Computed values

trigonal ordered MoS0.5Se1.5 [P3m1, #156], neutral F in an interstitial position (F(i)), simulation box of 24 atoms
functional: HSE03
remark: doubtful
total spin moment m_s of the cell: 0.500 μ_B
maximum site-projected spin moment: 0.095 μ_B

monoclinic Hf3Se5Te [Cm, #8], nanosheet, 2-layer
functional: PBE+D3(BJ)
remark: doubtful
electron work function: 4.99 eV

Mn2P2As3BrCl2 [Cm]
functional: vdW-DF-cx
calculated VBM–CBM gap: 0.00 eV

HfSiO4 [I41/amd], (110) surface, 11.7 Å film
functional: HSE06@PBE
E_vac − E_VBM: 9.18 eV

hexagonal WSTe [P-6m2, #187]
functional: WC
calculated gap between the highest occupied and lowest unoccupied levels: 0.000 eV

orthorhombic HfWO4 [Pmn2_1, #31]
functional: r2SCAN
DOS near E_F (about ±0.4 eV): 0.345 states/eV per atom

Zn4S3Se [P3m1]
functional: HSE06
calculated lowest direct band-gap energy E_dir: 2.821 eV

WMoSe3Te [P3m1], neutral Te vacancy, 24-atom cell, from the pure elements
functional: PET-OMat-S (machine-learned potential)
remark: doubtful: it includes the strain energy of another functional's geometry
ΔE_f: 2.08 eV

monoclinic zinc tungstate(001) surface [P2/c, #13], 5.0 Å slab
functional: PBE
E_vac − E_VBM: 7.83 eV

orthorhombic ordered Sn0.5Ge0.5O2 [Cmmm, #65]
functional: SevenNet-0 (machine-learned potential)
ΔE_f: -1.64 eV per atom

monoclinic silicon diselenide [C2/c, #15]
functional: HSE06
calculated widest band gap in the vicinity of the Fermi level: 2.441 eV
calculated gap between the highest occupied and lowest unoccupied levels: 2.441 eV
measured: SiSe2 (phase not stated): band gap 2.4 eV

orthorhombic ordered Li0.5Na1.5O [Ibam, #72]
functional: PBE
θ_D^el: 310.4 K

hexagonal lithium chloride(10-10) surface [P6_3mc, #186], 13.6 Å slab
functional: LDA
remark: doubtful: it includes the strain energy of another functional's geometry
surface energy σ: 0.28 J m-2

rhombohedral ordered Sn0.2Si0.8C [R3m, #160], substitutional Ga impurity at the Si site (GaSi) (site 2 of 4), site fraction 1/12
functional: PBE
remark: doubtful
avg. dopant–NN distance (4 neighbors): 2.072 Å

rutile vanadium dioxide(001) surface, 4.2 Å slab
functional: PBEsol
surface energy σ: 1.64 J m-2

hexagonal ordered W0.5Mo0.5S2 [P-6m2, #187]
functional: HSE06@PBE
calculated widest band gap in the vicinity of the Fermi level: 1.341 eV
calculated gap between the highest occupied and lowest unoccupied levels: 1.341 eV
measured: W0.5Mo0.5S2 (alloy, P63/mmc): band gap 1.4 eV (photoluminescence at ambient conditions)

tetragonal ordered Hf0.5Zr0.5O2(110) surface [I4_1/a, #88], 7.1 Å slab
functional: RPBE
calculated VBM–CBM gap: 3.65 eV

Hg2TeSe [P-4m2]
functional: r²SCAN+D3(BJ)-ATM
mixing enthalpy with respect to F-43m HgTe and F-43m HgSe: 11.34 meV atom⁻¹

orthorhombic ordered Zr0.5Ti0.5Si [Pmn2_1, #31]
functional: PET-MAD-S 1.6 (machine-learned potential)
mean atomic volume: 16.3 A^3/atom

ZrTaSnSe4S2, nanosheet
functional: r2SCAN
electron work function: 5.54 eV

rhombohedral InGaAsBi(11-20) surface [R3m, #160], 11.0 Å slab
functional: PBEsol+D3(BJ)
calculated VBM–CBM gap: 0.32 eV

rhombohedral aluminium carbide(11-20) surface, 6.7 Å slab
functional: HSE06
E_vac − E_VBM: 5.25 eV

MgPb [Pmma], (100) surface, 8.0 Å film
functional: r²SCAN+rVV10
remark: doubtful: the k-mesh, or the interpolation on it, may be too coarse
DOS near E_F (about ±0.2 eV): 0.592 states/eV per atom

rhombohedral Sc4IrCuAl2 [R-3m, #166], neutral vacancy on the Al sublattice (VAl), +0.5% biaxial strain in the (0001) plane (cubic {111}), 32-atom supercell
functional: PBE
average outward breathing displacement of the defect's nearest neighbours: -0.110 Å
maximum host-atom displacement: 0.244 Å

monoclinic PtPdGeSi(010) surface [P2_1/m, #11], 5.4 Å slab
functional: r2SCAN
remark: doubtful: it includes the strain energy of another functional's geometry
surface energy σ: 1.36 J m-2

orthorhombic AgCdVO4 [Pnma, #62]
functional: WC
remark: doubtful: it includes the strain energy of another functional's geometry
ΔE_f: -1.55 eV per atom

Al2Cl5F, nanosheet
functional: PW91
E_vac − E_VBM: 7.56 eV

trigonal ordered Ga1.5Al0.5NAs [P3m1, #156], substitutional Sn impurity at the Al site (SnAl), site fraction 1/4
functional: AM05
DOS near E_F (about ±0.4 eV): 0.129 states/eV per atom

Zn2STe [P3m1], neutral Te-on-Zn antisite (site 6 of 6), 36-atom cell, from the pure elements
functional: PET-OMat-S (machine-learned potential)
ΔE_f: 2.87 eV

monoclinic HfVSe2Te2 [Pm, #6], nanosheet, 2-layer
functional: PBE+D3(BJ)
average nearest-neighbor distance: 2.620 Å
geometric thickness (center to center of the outermost atoms): 9.777 Å
mean interlayer distance: 6.332 Å

Mg4TeSe3 [R3m], (11-20) surface, 10.8 Å film
functional: SCAN
E_vac − E_VBM: 5.94 eV

trigonal Zn3S2Se(11-20) surface [P3m1, #156], 5.8 Å slab
functional: PBE0@PBE
E_vac − E_VBM: 7.03 eV